DFT results

| crystal | symmetry | theory | volume [Å³ per atom] | observed |
|---|---|---|---|---|
| K2NiF4-type calcium orthogermanate | - | rigid-ion Morse (force field) | 12 | Ca2GeO4 (Pnma): volume = 14.46 Å³/atom (295 K, diffraction) |
| Ba4Sc2TaSnO12 | I4/mmm | DFT-HSE06 | 14 | - |
| TiW4 | I4/m | PET-MAD-S 1.6 (machine-learned potential) | 16 | - |
| HgZn3STe3 | P3m1 | SevenNet-0 (machine-learned potential) | 29 | - |